Computed values

LuScInN3 in Imm2 by PET-MAD-S 1.6+D3(BJ) (machine-learned potential) -> Hill shear modulus 127.2 GPa, Hill-averaged Young's modulus 310.2 GPa, Voigt-Reuss-Hill Poisson ratio ν_VRH 0.220, vL (polycrystal) 6.447 km s⁻¹, shear sound speed (polycrystalline) 3.865 km s⁻¹, Debye characteristic temperature from elastic data 552.3 K
InGaSeTe in R3m by PET-OMAD-S+D3(BJ) (machine-learned potential) -> Hill shear modulus 19.87 GPa, Hill-averaged Young's modulus 50.08 GPa, elastic tensor component C11 74.30 GPa, elastic tensor component C12 24.82 GPa, elastic tensor component C13 16.83 GPa, elastic tensor component C33 53.70 GPa
CGeSn₄ in Cm, No. 8 by PET-MAD-S 1.6 (machine-learned potential) -> Hill shear modulus 27.88 GPa, Hill-averaged Young's modulus 72.24 GPa
MoNi₆Si₆ in P6/mmm, No. 191 by PET-OMat-S (machine-learned potential) -> Hill shear modulus 103.0 GPa, Hill-averaged Young's modulus 262.5 GPa, elastic tensor component C11 296.1 GPa, elastic tensor component C12 131.1 GPa, elastic tensor component C13 115.2 GPa, elastic tensor component C33 450.7 GPa
fcc Cu by MEAM (force field) -> Hill shear modulus 51.52 GPa, Hill-averaged Young's modulus 137.9 GPa, elastic tensor component C11 176.4 GPa, elastic tensor component C12 125.3 GPa, elastic tensor component C44 82.08 GPa, Voigt-Reuss-Hill Poisson ratio ν_VRH 0.339 [measured: shear modulus = 48.3 GPa (293 K, isotropic aggregate), Young's modulus = 125 GPa (annealed), C11 = 170 GPa (fcc, single crystal, 298 K), C12 = 125 GPa (single crystal, 0 K), C44 = 75 GPa (from elastic measurements), Poisson's ratio = 0.33 (polycrystal, cast)]
N₂SiTi in R3̄m, No. 166 by SevenNet-l3i5 (machine-learned potential) -> Hill shear modulus 215.9 GPa, Hill-averaged Young's modulus 526.9 GPa, elastic tensor component C11 584.2 GPa, elastic tensor component C12 122.9 GPa, elastic tensor component C13 136.8 GPa, elastic tensor component C33 926.1 GPa
Al₄As₅Ga₂P in P3m1, No. 156 by MACE-MPA-0 (machine-learned potential) -> Hill shear modulus 34.38 GPa, Hill-averaged Young's modulus 90.13 GPa, elastic tensor component C11 128.4 GPa, elastic tensor component C12 61.62 GPa, elastic tensor component C13 45.38 GPa, elastic tensor component C33 153.8 GPa
face-centered cubic Ru, pressurized to 4 GPa by GFN1-xTB (tight binding) -> Hill shear modulus 162.9 GPa, Hill-averaged Young's modulus 397.8 GPa, H − H_hcp 28.78 meV/atom [measured: Ru (P63/mmc) at ambient pressure: shear modulus = 172.6 GPa; Ru (hcp, P63/mmc) at ambient pressure: Young's modulus = 414 GPa (293 K, static)]
zinc-blende ZnS in F-43m by PET-OMat-S+D3(BJ) (machine-learned potential) -> Hill shear modulus 33.10 GPa, Hill-averaged Young's modulus 86.77 GPa, elastic tensor component C11 102.5 GPa, elastic tensor component C12 63.36 GPa, elastic tensor component C44 47.02 GPa, Voigt-Reuss-Hill Poisson ratio ν_VRH 0.311 [measured: shear modulus = 33 GPa (cubic, polycrystal, 293 K), Young's modulus = 75 GPa (zincblende), C11 = 104 GPa (cubic, single crystal), C12 = 65.3 GPa (single crystal, 300 K), C44 = 45.1 GPa (cubic, single crystal, 302 K), Poisson's ratio = 0.28 (Cleartran)]
L12 Pt3Ga in Pm-3m by MACE-MPA-0 (machine-learned potential) -> Hill shear modulus 63.81 GPa, Hill-averaged Young's modulus 174.0 GPa, elastic tensor component C11 267.1 GPa, elastic tensor component C12 184.9 GPa, elastic tensor component C44 85.74 GPa, Voigt-Reuss-Hill Poisson ratio ν_VRH 0.363
CHfN₂Ti₂ in C2/m, No. 12 by PET-MAD-S 1.6 (machine-learned potential) -> Hill shear modulus 160.7 GPa, Hill-averaged Young's modulus 394.5 GPa, highest zone-center phonon frequency of the computed cell 663.7 cm⁻¹, total-energy difference E − E(ordered Imm2) -6.279 meV/atom
Ge₃SSe₂ in P3̄m1, No. 164 by DFT-PBEsol -> Hill shear modulus 50.62 GPa, Hill-averaged Young's modulus 121.9 GPa, elastic tensor component C11 132.2 GPa, elastic tensor component C12 27.86 GPa, elastic tensor component C13 46.07 GPa, elastic tensor component C33 113.0 GPa
ordered Mg₀.₂Zn₀.₈S in R3m, No. 160 by SevenNet-l3i5 (machine-learned potential) -> Hill shear modulus 26.67 GPa, Hill-averaged Young's modulus 70.58 GPa, elastic tensor component C11 109.4 GPa, elastic tensor component C12 47.98 GPa, elastic tensor component C13 41.44 GPa, elastic tensor component C33 119.0 GPa
BiSb₃Se₃Te₃ in R3m, No. 160 by SevenNet-0+D3(BJ) (machine-learned potential) -> Hill shear modulus 11.92 GPa, Hill-averaged Young's modulus 32.72 GPa, elastic tensor component C11 65.90 GPa, elastic tensor component C12 32.99 GPa, elastic tensor component C13 34.46 GPa, elastic tensor component C33 51.73 GPa
wurtzite CdSe in P63mc by PBE+D3(BJ) -> Hill shear modulus 13.36 GPa, Hill-averaged Young's modulus 36.80 GPa, total energy with respect to the NaCl-type structure -52.65 meV/atom, Voigt-Reuss-Hill Poisson ratio ν_VRH 0.377, vL (polycrystal) 3.489 km s⁻¹, shear sound speed (polycrystalline) 1.550 km s⁻¹ [measured: shear modulus = 15.3 GPa, Young's modulus = 50 GPa, Poisson's ratio = 0.37, longitudinal speed of sound = 3.68 km/s (polycrystal, 295 K, ultrasonic pulse-echo), transverse speed of sound = 1.59 km/s]
ordered GaSe₀.₇₅S₀.₂₅ in P3m1, No. 156 by DFT (LDA) -> Hill shear modulus 19.53 GPa, Hill-averaged Young's modulus 49.06 GPa, elastic tensor component C11 107.1 GPa, elastic tensor component C12 28.34 GPa, elastic tensor component C13 10.88 GPa
N₃TaV₂ in Cm, No. 8 by MACE-MPA-0 (machine-learned potential) -> Hill shear modulus 115.4 GPa, Hill-averaged Young's modulus 305.7 GPa, Voigt-Reuss-Hill Poisson ratio ν_VRH 0.325, vL (polycrystal) 6.870 km s⁻¹, shear sound speed (polycrystalline) 3.499 km s⁻¹, Debye characteristic temperature from elastic data 550.4 K
Cu₃Ni₃Sn₂ in Pmm2, No. 25 by MACE-MPA-0 (machine-learned potential) -> Hill shear modulus 47.00 GPa, Hill-averaged Young's modulus 126.2 GPa
SrTiZn6Ge3 in P-6 by PET-MAD-S 1.6 (machine-learned potential) -> Hill shear modulus 34.04 GPa, Hill-averaged Young's modulus 89.20 GPa, elastic tensor component C11 123.1 GPa, elastic tensor component C12 65.82 GPa, elastic tensor component C13 49.86 GPa, elastic tensor component C33 128.7 GPa
AgAuBi₂ in Immm, No. 71 by MACE-MPA-0 (machine-learned potential) -> Hill shear modulus 11.39 GPa, Hill-averaged Young's modulus 31.88 GPa, Voigt-Reuss-Hill Poisson ratio ν_VRH 0.399, vL (polycrystal) 2.443 km s⁻¹, shear sound speed (polycrystalline) 1.001 km s⁻¹, Debye characteristic temperature from elastic data 113.3 K
ordered SnS₀.₅Te₀.₅ in R3̄m, No. 166, in the unit cell of Pb₂STe by PET-OMAD-S (machine-learned potential) -> Hill shear modulus 21.48 GPa, Hill-averaged Young's modulus 53.93 GPa, elastic tensor component C11 62.57 GPa, elastic tensor component C12 19.87 GPa, elastic tensor component C13 27.73 GPa, elastic tensor component C33 54.68 GPa
CN₂Nb₂V in I4mm, No. 107 by SevenNet-l3i5 (machine-learned potential) -> Hill shear modulus 115.7 GPa, Hill-averaged Young's modulus 302.6 GPa, elastic tensor component C11 414.7 GPa, elastic tensor component C12 232.9 GPa, elastic tensor component C13 129.2 GPa, elastic tensor component C33 550.2 GPa
MoSi₆TaTi in P2, No. 3 by SevenNet-l3i5 (machine-learned potential) -> Hill shear modulus 64.18 GPa, Hill-averaged Young's modulus 171.7 GPa, Voigt-Reuss-Hill Poisson ratio ν_VRH 0.337, vL (polycrystal) 6.372 km s⁻¹, shear sound speed (polycrystalline) 3.158 km s⁻¹, Debye characteristic temperature from elastic data 436.4 K
BiLiO₃ in R3̄, No. 148 by SevenNet-l3i5 (machine-learned potential) -> Hill shear modulus 16.61 GPa, Hill-averaged Young's modulus 45.82 GPa, elastic tensor component C11 154.5 GPa, elastic tensor component C12 73.25 GPa, elastic tensor component C13 22.58 GPa, elastic tensor component C33 78.45 GPa
anti-NiAs-type NNb by PET-OMAD-S (machine-learned potential) -> Hill shear modulus 191.8 GPa, Hill-averaged Young's modulus 475.1 GPa, elastic tensor component C11 500.1 GPa, elastic tensor component C12 187.1 GPa, elastic tensor component C13 162.2 GPa, elastic tensor component C33 736.2 GPa [measured: NNb (hexagonal epsilon, P63/mmc): shear modulus = 201 GPa (ceramic, 300 K, ultrasonic measurements); NNb (ε, hexagonal, P63/mmc): Young's modulus = 480 GPa]
AlBiFe₂O₆ in R3, No. 146 by CHGNet 0.3.0 (machine-learned potential) -> Hill shear modulus 43.89 GPa, Hill-averaged Young's modulus 118.7 GPa, elastic tensor component C11 220.5 GPa, elastic tensor component C12 123.0 GPa, elastic tensor component C13 91.04 GPa, elastic tensor component C33 171.2 GPa
Ga2AlN2P in P3m1 by MACE-MPA-0 (machine-learned potential) -> Hill shear modulus 56.54 GPa, Hill-averaged Young's modulus 144.2 GPa, elastic tensor component C11 175.3 GPa, elastic tensor component C12 65.47 GPa, elastic tensor component C13 65.73 GPa, elastic tensor component C33 220.2 GPa
Ti in Fm3̄m, No. 225 by CHGNet 0.3.0 (machine-learned potential) -> Hill shear modulus 6.05 GPa, Hill-averaged Young's modulus 17.72 GPa, elastic tensor component C11 87.81 GPa, elastic tensor component C12 81.30 GPa, elastic tensor component C44 9.15 GPa, Voigt-Reuss-Hill Poisson ratio ν_VRH 0.465 [measured: Ti (P63/mmc): Poisson's ratio = 0.34 (>99% pure); Ti (hcp, P63/mmc): Young's modulus = 110 GPa; Ti (α (hcp), P63/mmc): shear modulus = 45.6 GPa (293 K)]
CoFePd₂ in Pmmm, No. 47 by SevenNet-0 (machine-learned potential) -> Hill shear modulus 39.13 GPa, Hill-averaged Young's modulus 105.6 GPa, Voigt-Reuss-Hill Poisson ratio ν_VRH 0.349, vL (polycrystal) 4.112 km s⁻¹, shear sound speed (polycrystalline) 1.978 km s⁻¹, Debye characteristic temperature from elastic data 277.4 K
AgNi₂Te₄ in Fd3̄m, No. 227 by PET-OMat-S (machine-learned potential) -> Hill shear modulus 19.21 GPa, Hill-averaged Young's modulus 52.16 GPa, elastic tensor component C11 83.20 GPa, elastic tensor component C12 49.99 GPa, elastic tensor component C44 21.18 GPa, Voigt-Reuss-Hill Poisson ratio ν_VRH 0.358
AgCo₂Ni in P4mm, No. 99 by EAM (force field) -> Hill shear modulus 46.32 GPa, Hill-averaged Young's modulus 124.9 GPa, elastic tensor component C11 209.3 GPa, elastic tensor component C12 77.69 GPa, elastic tensor component C13 125.5 GPa, elastic tensor component C33 163.1 GPa
AsBiS₄ in I4₁/a, No. 88 by SevenNet-l3i5 (machine-learned potential) -> Hill shear modulus 9.15 GPa, Hill-averaged Young's modulus 25.78 GPa, elastic tensor component C11 66.24 GPa, elastic tensor component C12 43.34 GPa, elastic tensor component C13 36.84 GPa, elastic tensor component C33 61.29 GPa